formula; space group; case; functional; remark; result; expt.
ordered HfS0.5Se1.5; -; sheet; PBE0@PBE; -; theoretical lowest direct bandgap 2.215 eV; -
ferruccite (NaBF4); Cmcm, orthorhombic; +1% biaxial strain in the (100) plane; RPBE; -; "total energy per atom referenced to zero strain 0.407 meV per atom; half-trace of the in-plane stress tensor (compression negative) 0.458 GPa"; -
LaPd2Si2 (lanthanum palladium silicide); I4/mmm, tetragonal; -; DFT (PBE); -; "theoretical density 7.332 g/cm3; average nearest-neighbour interatomic distance 2.622 Å; a-axis lattice constant 4.304 Å; lattice parameter c 9.973 Å; average of the 16 shortest interatomic distances from the La site 3.284 Å"; a = 4.284, c = 9.862 Å (ThCr2Si2-type tetragonal, powder X-ray diffraction)
rock-salt MgO; -; +1.6% biaxial strain in the (001) plane; HSE06@PBE; -; theoretical lowest direct bandgap 6.254 eV; unstrained MgO (rock salt, Fm-3m): band gap 7.7 eV
In6GeS; P-6m2, hexagonal; at 0.5 GPa; DFT (LDA); -; V/N 28 Å³ per atom; -
NbW2MoSe8; P-6m2; -; GFN1-xTB (tight binding); doubtful: it relaxed to a cell whose proportions differ from the given one's by over 8%; B0 52 GPa; -
ordered Al0.5In0.5N; P-6m2, hexagonal; -; r2SCAN+rVV10; -; theoretical energy gap 0.3 eV; Al0.5In0.5N (alloy, wurtzite, P63mc): optical gap 2.56 eV (film, sputtered on sapphire, degenerate n-type 10^20-10^21 cm-3, Burstein-Moss shifted)
wolframite-type NiWO4; -; -1% biaxial strain in the (100) plane; DFT (PBE); -; net magnetic moment μ 0.3 Bohr magnetons per atom; -
ordered Ge0.25Si0.75; P2/m, monoclinic; +1% uniaxial strain along [100], other dimensions held; DFT (LDA); doubtful: the gap is so narrow that the bands may be crossed or inverted; theoretical energy gap 0.1 eV; -
Al2PSb; R-3m; -; DFT (PBEsol); -; V/N 20 Å³ per atom; -
Ca3Zn2O5 (calcium zinc oxide); R-3m, rhombohedral; -; MACE-MPA-0 (machine-learned potential); -; lowest optical phonon frequency at Γ (imaginary shown as negative) 68.52 cm-1; -
Zr2Pt3S2Se8; P-3m1, trigonal; -; PBE+D3(BJ); -; V/N 21 Å³ per atom; -